{"formula": "MgLa2GeO6", "sg": "R-3", "xc": "PBEsol", "lowest optical phonon frequency at Γ (imaginary shown as negative) [cm⁻¹]": 23.71}
{"formula": "Nb2MoAl", "sg": "P42/mmc", "xc": "LDA", "volume per atom [Å³ per atom]": 15.9}
{"formula": "Al2WO6", "sg": "P-31m", "xc": "B3PW91", "calculated lowest direct bandgap [eV]": 4.573}
{"formula": "SbAs3O2S4", "sg": "Cm", "xc": "r2SCAN+D3(BJ)", "formation energy [eV atom⁻¹]": -0.45}
{"formula": "BaTiNb2O8", "sg": "C2/m", "xc": "HSE06", "crystallographic density Dx [g/cm^3]": 4.084, "avg. NN distance rNN [Å]": 1.910, "lattice parameter along the a axis [Å]": 9.169, "lattice constant b [Å]": 5.846, "unit-cell edge length c [Å]": 7.571, "angle between the a and c axes of the conventional cell [deg]": 91.10}
{"formula": "RbNaCdTe2", "sg": "I-4m2", "xc": "EV93", "average electron effective mass [m_e]": 0.21}
{"formula": "CrIr3", "sg": "Pm-3m", "xc": "r2SCAN", "volume per atom [Å³ per atom]": 13.8}
{"formula": "Sr2WAlO6", "sg": "Fm-3m", "xc": "WC", "electronic density of states near the Fermi level (within about 0.4 eV) [states/eV per atom]": 0.411}
{"formula": "MnFe2Pt", "sg": "R-3m", "case": "on the lattice of MnFe2Ni", "xc": "HISS", "net spin moment [μB/atom]": 2.69}
{"formula": "Mo2BSn", "sg": "P63/mmc", "xc": "SG4", "volume per atom [Å³ per atom]": 14.7}
{"formula": "Sc2ZnGeO6", "sg": "R3", "case": "+1.8% shear strain between [11-20] and [1-100]", "xc": "HSE06+BSE", "BSE refractive index at 589 nm": 2.128}
{"formula": "Hf3STe4Se", "sg": "P1", "xc": "optB88-vdW", "remark": "doubtful: it includes the strain energy of another functional's geometry", "formation energy [eV atom⁻¹]": -1.08}
{"formula": "Rb2K2Na4SeS3", "sg": "I4mm", "xc": "PBEsol", "static k value": 9.5}
{"formula": "Rh4NiPtAl6", "sg": "I4/mmm", "xc": "r2SCAN", "volume per atom [Å³ per atom]": 13.2}
{"formula": "Cd2Hg3S2Te3", "sg": "R3m", "xc": "LDA", "volume per atom [Å³ per atom]": 29.9}
{"formula": "TiSn2O6", "sg": "P-31m", "case": "on the lattice of ZrSn2O6", "xc": "DD-RSH-CAM", "calculated lowest direct bandgap [eV]": 4.829}
{"formula": "RhPd3Zn4", "sg": "P4/mmm", "xc": "LDA", "calculated bandgap [eV]": 0.00}
{"formula": "Na2PdH6", "sg": "Fm-3m", "case": "+2% uniaxial strain along [001]", "xc": "r2SCAN", "crystallographic density Dx [g/cm^3]": 2.712, "avg. NN distance rNN [Å]": 1.833, "shortest H nearest-neighbour distance [Å]": 1.623, "longest H–neighbour distance in the first coordination sphere [Å]": 1.623, "average lateral strain [%]": -0.458}
{"formula": "InAl2NP2", "sg": "I-4m2", "case": "-4.5% uniaxial strain along [001]", "xc": "MACE-MPA-0 (machine-learned potential)", "volume per atom [Å³ per atom]": 17.8}
{"formula": "GaPS2Se2", "sg": "P1", "xc": "r2SCAN", "K0 [GPa]": 25}
{"formula": "TiZrSn2P2", "sg": "P4mm", "xc": "r2SCAN", "electronic density of states near the Fermi level (within about 0.2 eV) [states/eV per atom]": 0.479}
{"formula": "GeBiTe3", "sg": "R-3", "xc": "PET-OMat-S+D3(BJ) (machine-learned potential)", "K0 [GPa]": 25}
{"formula": "IrSnSe4", "sg": "C2/m", "xc": "vdW-DF-cx", "electronic density of states near the Fermi level (within about 0.2 eV) [states/eV per atom]": 0.629}
{"formula": "Zr2GaSi2", "sg": "C2/c", "xc": "LDA", "electronic density of states near the Fermi level (within about 0.2 eV) [states/eV per atom]": 0.486}
{"formula": "TlGa2AlAs4", "sg": "I-42m", "xc": "GFN1-xTB (tight binding)", "K0 [GPa]": 49}
{"formula": "Li5PTe", "sg": "P4/mmm", "xc": "PBEsol", "volume per atom [Å³ per atom]": 16.7}
{"formula": "Al3Au2Zn", "sg": "P4/mmm", "xc": "r2SCAN", "electronic density of states near the Fermi level (within about 0.2 eV) [states/eV per atom]": 0.260, "free-carrier plasma energy averaged over all directions [eV]": 7.836, "basal-plane Drude plasma energy ħω_p [eV]": 9.132, "ωp ∥ c [eV]": 4.176, "mean ρ0 × λ over crystal directions [10⁻¹⁶ Ω m²]": 10.92, "ab-plane ρ × λ [10⁻¹⁶ Ω m²]": 8.165}
{"formula": "NiCu3Ag2", "sg": "P-3m1", "xc": "PET-OMAD-S (machine-learned potential)", "remark": "without LO-TO splitting", "highest Γ-point phonon frequency [cm⁻¹]": 273}
{"formula": "Ti2GeAsTe2", "sg": "P-4m2", "xc": "r2SCAN+D3(BJ)", "electronic density of states near the Fermi level (within about 0.2 eV) [states/eV per atom]": 0.341}
{"formula": "Hf2NiAl3", "sg": "R-3m", "xc": "OFR2", "volume per atom [Å³ per atom]": 15.9}
{"formula": "KSrCO3F", "sg": "P-6m2", "case": "-3% biaxial strain in the (0001) plane, other dimensions held", "xc": "HSE06@PBE", "calculated bandgap [eV]": 6.09, "observed": "unstrained KSrCO3F (P-6m2): optical gap 6.36 eV (single crystal, UV transmission cut-off wavelength)"}
{"formula": "ZnSiAs2", "sg": "R3m", "case": "at 1.5 GPa", "xc": "r2SCAN", "lowest optical phonon frequency at Γ (imaginary shown as negative) [cm⁻¹]": 65.86}